Calculated properties

compound; space group; case; experiment; functional; remark; maximum zone-center phonon frequency (no LO-TO splitting) [1/cm]
RbMgAs3O6; R3; -; -; MACE-MPA-0 (machine-learned potential); without LO-TO splitting; 819
SrPd2In; P63/mmc; -0.5% strain applied along the [11-20] axis; -; DFT-PBEsol; without LO-TO splitting; 192
Ge3PbC4; P-6m2; -; -; rev-vdW-DF2; without LO-TO splitting; 852
CoNiTe2O2; P4mm; ε_biax = -1.2% in the (001) plane; -; DFT-PBEsol; without LO-TO splitting; 613
SnGeO2; P4/nmm; +2% strain applied along the [100] axis; -; rVV10; without LO-TO splitting; 506
ZrCrN; P4/nmm; -; -; MACE-MPA-0 (machine-learned potential); without LO-TO splitting; 481
La3Y3Zn3AlSn2; Imm2; on the lattice of La3Y3Zn3AlGa2; -; DFT-PBEsol; without LO-TO splitting; 252
InGa2AlAs4; Amm2; -3% strain applied along the [100] axis; -; PET-OMat-S (machine-learned potential); without LO-TO splitting; 341
Ni2Ge2STe3; R3m; -; -; DFT-r2SCAN; without LO-TO splitting; 232
InGaB2N4; I-42m; -; -; PET-OMAD-S (machine-learned potential); without LO-TO splitting; 902
Hf3S3SeTe2; P31m; +2.25% shear deformation between [11-20] and [0001]; -; rVV10; without LO-TO splitting; 276
SbNTe; P21/c; +3% biaxial strain parallel to (001), zero out-of-plane strain; -; HSE06+D3(BJ); "doubtful: the cell isn't fully relaxed; without LO-TO splitting"; 2448
HfSn3O8; Pm; cell parameters taken from HfTi3O8; -; DFT-r2SCAN; without LO-TO splitting; 894
K2NiF4-type Sr2VO4; -; -; highest zone-centre phonon = 605 cm⁻¹ (polycrystal, 280 K, Lorentz fit to infrared reflectivity); DFT-PBEsol; without LO-TO splitting; 577
K3CuO2; Ibam; -; -; DFT-r2SCAN; without LO-TO splitting; 527
Ti3TaSe6Te2; P2/m; -; -; r2SCAN+rVV10; without LO-TO splitting; 314
VC; Cmcm; on the lattice of VB; -; PET-OMat-S (machine-learned potential); without LO-TO splitting; 479
2H-Si; -; ε_biax = +1% in the (11-20) plane; unstrained Si (4-layer polytype, P63/mmc): highest zone-centre phonon = 516 cm⁻¹ (powder, Raman at room temperature); DFT-PBEsol; without LO-TO splitting; 498
Pd4Zn3Al; I4/mmm; -; -; DFT-HSE06; without LO-TO splitting; 269
Nb8V; I4/mmm; -; -; GFN1-xTB (tight binding); without LO-TO splitting; 217
Na3H2At; I4/mmm; -; -; DFT-PBEsol; without LO-TO splitting; 760
Zr4V3CrGe4; C2/m; 5 GPa; -; PET-OMAD-S (machine-learned potential); without LO-TO splitting; 312
La2AlGe; Amm2; -; -; MACE-MPA-0 (machine-learned potential); without LO-TO splitting; 235
Ti3NbIn2; P4/mmm; 10 GPa; -; PET-OMat-S (machine-learned potential); without LO-TO splitting; 275
CaSn2Sb; P4/mmm; -; -; SOGGA; without LO-TO splitting; 189
Na3InP2; Ibam; -3% biaxial strain parallel to (001), zero out-of-plane strain; -; DFT-PBEsol; without LO-TO splitting; 299
BaBi2ZrO6; R-3; -; -; DFT (LDA); without LO-TO splitting; 649
YSc2In2N5; Cm; ε_biax = +4.5% in the (001) plane; -; DFT-PBEsol; without LO-TO splitting; 610
NbCdCl4; C2/m; -; -; HSE06+D3(BJ); without LO-TO splitting; 351
Nb5Au; P4/mmm; -; -; DFT-r2SCAN; without LO-TO splitting; 222
InAl7N5AsP2; Pm; +2% strain applied along the [010] axis; -; SOGGA11; without LO-TO splitting; 722
ScAg2Zn3; P6/mmm; -; -; DFT-HSE06; without LO-TO splitting; 258